Computed values

TiSiC2 [P3m1], -0.8% biaxial strain in the (11-20) plane
functional: DFT-PBEsol
remark: without LO-TO splitting
maximum zone-center phonon frequency (no LO-TO splitting): 726 cm-1

tetragonal HfCrC2 [P4/mmm]
functional: DFT-r2SCAN
remark: not the ground state
magnetic moment: 0.50 Bohr magnetons per atom

trigonal Ti4Al2CN [P-3m1], same cell size and shape as Zr4Al2CN
functional: MS2
calculated bandgap energy: 0.00 eV

rock-salt KBr [Fm-3m]
functional: PET-OMat-S+D3(BJ) (machine-learned potential)
remark: without LO-TO splitting
maximum zone-center phonon frequency (no LO-TO splitting): 116 cm-1
observed: KBr (Fm-3m): highest zone-centre phonon = 115 cm⁻¹ (film, far-infrared transmission)

hexagonal Pd6GeSi2 [P-62m], biaxially strained by +3% in the (0001) plane
functional: DFT-r2SCAN
cell volume per atom: 14.6 Å³ per atom

hexagonal molybdenum tribromide [P6_3/mcm], biaxially strained by -0.8% in the (10-10) plane
functional: PBE+D3(BJ)
cell volume per atom: 27.7 Å³ per atom
observed: unstrained MoBr3 (Pmmn): volume = 28.70 Å³/atom (298 K, diffraction)

hexagonal close-packed molybdenum
functional: MS2
D(E) averaged from about 0.2 eV below to about 0.2 eV above EF: 1.210 states/eV per atom
Fermi velocity averaged over the Fermi surface: 5.365 10⁵ m/s

tetragonal La2RuAlO6 [P4/mmm]
functional: LAK
D(E) averaged from about 0.2 eV below to about 0.2 eV above EF: 0.357 states/eV per atom

trigonal W4S3Se5 [P3m1], biaxially strained by -1% in the (0001) plane
functional: PBE+D3(BJ)
ε⊥ (normal to the (0001) plane): 0.370 %

cassiterite (stannic oxide), biaxially strained by +1.5% in the (110) plane
functional: DFT-r2SCAN
unit-cell parameter a: 4.789 Å
length of lattice vector c: 3.256 Å
ρ: 6.705 g/cc
nearest-neighbor distance averaged over all atoms: 2.074 Å
d_min(Sn–first shell): 2.057 Å
longest center-to-vertex distance in the Sn coordination polyhedron: 2.099 Å
observed: unstrained SnO2 (P42/mnm): density = 6.95 g/cm³ (298 K); unstrained SnO2 (tetragonal, P42/mnm): a = 4.737, c = 3.185 Å

orthorhombic Zn3S2Se [C222]
functional: PET-MAD-S 1.6+D3(BJ) (machine-learned potential)
cell volume per atom: 18.3 Å³ per atom

Ta2Nb2CN3 [I4/mmm], at 10 GPa
functional: DFT-r2SCAN
D(E) averaged from about 0.2 eV below to about 0.2 eV above EF: 0.419 states/eV per atom

L12 Cu3Ag
functional: EAM (force field)
longitudinal acoustic velocity (polycrystalline average): 4.753 km s⁻¹
shear sound speed (polycrystalline): 2.289 km s⁻¹
elastic Debye temperature θD: 323.6 K

orthorhombic MgZnO2 [Ima2], uniaxial ε_[010] = +2.25%, ε⊥ = 0
functional: HSE06@PBE
calculated bandgap energy: 3.47 eV
observed: Mg0.5Zn0.5O (alloy): band gap = 4.5 eV (film, metastable solid solution)

tetragonal In2GaAs3 [I-4m2], biaxially strained by -1.2% in the (001) plane
functional: PET-OMat-S (machine-learned potential)
strain energy: 1.932 meV atom⁻¹
mean in-plane normal stress in the tension-positive convention: -0.942 GPa

SnPtS4, sheet, +1% uniaxial strain along a shortest lattice vector
functional: DFT-r2SCAN
electron affinity (EA): 4.96 eV

ThTiB4 [Cmmm]
functional: PET-MAD-S 1.6 (machine-learned potential)
formation energy: -0.77 eV per atom

monoclinic WMo3 [P2/m], uniaxially strained by +4.5% along [100]
functional: EAM (force field)
cell volume per atom: 16.0 Å³ per atom

tetragonal YBi2O4Cl [P4/mmm], biaxially strained by +1.5% in the (110) plane
functional: DFT-PBEsol
ε⊥ (normal to the (110) plane): -0.518 %

WMo3Te8 [Pmm2]
functional: DFT (LDA)
bulk modulus B0: 53 GPa

hexagonal AgAl [P-6m2]
functional: DFT-r2SCAN
D(E) averaged from about 0.2 eV below to about 0.2 eV above EF: 0.210 states/eV per atom
Fermi velocity averaged over the Fermi surface: 10.75 10⁵ m/s

ZrNbN2 [P-6m2], +0.5% biaxial strain in the (0001) plane
functional: MACE-MPA-0 (machine-learned potential)
strain energy: 0.990 meV atom⁻¹
mean in-plane normal stress in the tension-positive convention: 2.769 GPa

trigonal InGa2Bi3 [P3m1], +1.6% biaxial strain parallel to (0001), zero out-of-plane strain
functional: DFT-PBEsol
D(E) averaged from about 0.2 eV below to about 0.2 eV above EF: 0.131 states/eV per atom
strain energy: 4.578 meV atom⁻¹
mean in-plane normal stress in the tension-positive convention: 1.360 GPa

ringwoodite (magnesium orthosilicate), biaxially strained by -2% in the (001) plane
functional: rigid-ion Morse (force field)
cell volume per atom: 9.5 Å³ per atom
observed: unstrained Mg2SiO4 (Fd-3m): volume = 9.36 Å³/atom (diffraction)

rhombohedral HfSnO4 [R-3m], pressurized to 15 GPa
functional: DFT (LDA)
calculated lowest direct band-gap energy E_dir: 2.786 eV

tetragonal NiRu [P4/mmm], same cell size and shape as NiFe
functional: MACE-MPA-0 (machine-learned potential)
bulk modulus B0: 495 GPa

monoclinic CdZn3S4 [Pm], biaxially strained by -0.8% in the (100) plane
functional: PBE0
calculated lowest direct band-gap energy E_dir: 3.448 eV
observed: Cd0.25Zn0.75S (alloy, P63mc): band gap = 3.2 eV (film, optical absorption)

Pb2HfZrO6 [P4/mmm]
functional: MACE-MPA-0 (machine-learned potential)
lowest optical phonon frequency at Γ (imaginary shown as negative): -119.3 cm-1

D03 Fe3Ni, pressurized to 12 GPa
functional: DFT (LDA)
magnetic moment: 2.03 Bohr magnetons per atom

monoclinic Mg2Ni9O13 [C2/m]
functional: PBE+U
largest atomic spin magnetic moment: 1.700 μ_B

BiSbSe2Te, two-dimensional (2D) nanosheet, +1.5% in-plane biaxial strain
functional: DFT (LDA)
ionization potential (IP): 5.85 eV

Fe3Co2Ni [P4/mmm]
functional: EAM (force field)
single-crystal elastic constant C44: 120.2 GPa